Simulation summary

- luberoite (Pt₅Se₄): SCAN mean atomic volume 18.4 Å^3/atom; vs experiment: volume 18.35 Å³/atom (diffraction)
- zinc-blende InSb: vdW-DF-cx elastic constant C33 58.8 GPa, elastic constant C44 26.2 GPa, elastic constant C66 26.2 GPa; vs experiment: C44 30 GPa (single crystal)
- sulvanite Cu3NbSe4 (P-43m): LDA unit-cell edge length a 5.511 Å; vs experiment: a = 5.654 Å (powder)
- KCN (Pmmn): HSE06+D3 heat of formation -0.32 eV atom⁻¹; vs experiment: KCN (Fm-3m): formation enthalpy -113 kJ/mol (298 K)
- antifluorite Li2Te (Fm-3m): r2SCAN heat of formation -1.20 eV atom⁻¹; vs experiment: formation enthalpy -85 kcal/mol (298 K)
- rock-salt BaS: HSE06 elastic constant C33 96.5 GPa, elastic constant C44 19.7 GPa, elastic constant C66 19.7 GPa
- cubic Laves phase HfV₂: optB86b-vdW unit-cell edge length a 7.250 Å; vs experiment: a = 7.4 Å (C15 Laves, 298 K)
- KYbSiS₄ (P2₁): optB86b-vdW spin moment per Yb atom 0.55 μ_B